DFT results

Within r²SCAN, RuO2 (I4/m) is found to have an enthalpy of formation of -1.05 eV per atom. Experiment gives RuO2 (P42/mnm) a formation enthalpy of -305.1 kJ/mol (298 K, Kubaschewski thermochemical tables).